Simulation summary

monoclinic ZrO$_2$ by rigid-ion Morse (force field) -> cell volume per atom 12 A^3/atom; vs measured: volume = 11.70 Å³/atom (diffraction)
ZnO [P42/mnm] by DFT-PBEsol -> cell volume per atom 12 A^3/atom; vs measured: ZnO (P63mc): volume = 11.90 Å³/atom (298 K, diffraction)
ScHfSi [P63/mmc] by DFT-PBEsol -> cell volume per atom 18 A^3/atom
ordered CdSe$_{0.5}$Te$_{0.5}$ [P4/nmm, no. 129] by DFT-PBEsol -> cell volume per atom 25 A^3/atom
Mg$_5$ZnS$_6$ [P31m, no. 157] by DFT-PBEsol -> cell volume per atom 22 A^3/atom
ordered Zr$_{0.5}$Ti$_{0.5}$O$_2$ [Pmn2$_1$, no. 31] by DFT-PBEsol -> cell volume per atom 19 A^3/atom
ordered ScInAl$_{1.5}$Ga$_{0.5}$O$_6$ [R3, no. 146] by SevenNet-0 (machine-learned potential) -> cell volume per atom 11 A^3/atom
Al3GaN4 [P3m1] by DFT-PBEsol -> cell volume per atom 11 A^3/atom
Y$_2$ScNbO$_7$ [Cm, no. 8] by DFT-PBE -> cell volume per atom 16 A^3/atom
Sb4SeTe5 [C2/m] by DFT (LDA) -> cell volume per atom 31 A^3/atom
HfNbGe$_2$O$_8$ [P422, no. 89] by DFT-PBEsol -> cell volume per atom 10 A^3/atom
NiAs-type NiTe [P6$_3$/mmc, no. 194] by DFT-PBE -> cell volume per atom 19 A^3/atom; vs measured: volume = 18.45 Å³/atom (diffraction)